Formula & Space group & System & Functional & Remark & Result & experiment \\
\hline
bct tin & I4/mmm & - & DFT (r2SCAN) & - & cell volume per atom 27.1 A^3/atom & volume 29.51 Å³/atom (diffraction) \\
AlB5N3P3 & Cm & biaxial ε∥ = -1.6%, (001) plane & DFT-LDA & - & calculated direct band gap 0.810 eV & - \\
Sb2GaN3 & P3m1 & - & PW91 & doubtful & average DOS within approximately ±0.4 eV of the Fermi level 0.295 states/eV per atom & - \\
CoCu & Cmmm & at 10 GPa & DFT (PBE) & - & magnetic moment per atom 0.79 μB/atom & - \\
CoNiAl2 & Pm & biaxial ε∥ = +1.6%, (001) plane & DFT (PBEsol) & - & average DOS within approximately ±0.2 eV of the Fermi level 0.654 states/eV per atom; spin polarisation in the vicinity of the Fermi level -15.00 %; maximum spin magnetic moment on a single atom 0.493 Bohr magnetons; strain energy per atom 5.878 meV/atom; average in-plane stress (σxx + σyy)/2 (tensile > 0) 4.851 GPa & - \\
BaFeO3 & Pm-3m & spin-restricted & DFT (r2SCAN) & doubtful & average DOS within approximately ±0.4 eV of the Fermi level 1.083 states/eV per atom & - \\
A-type lanthanum oxide & - & biaxial ε∥ = -3%, (0001) plane & PBE+D3(BJ) & - & calculated VBM–CBM gap 3.76 eV & unstrained La2O3 (P-3m1): band gap 5.4 eV \\
Hf2ZrNbO8 & Pmm2 & +2% axial strain in the [100] direction & DFT (r2SCAN) & doubtful & average DOS within approximately ±0.4 eV of the Fermi level 0.254 states/eV per atom & - \\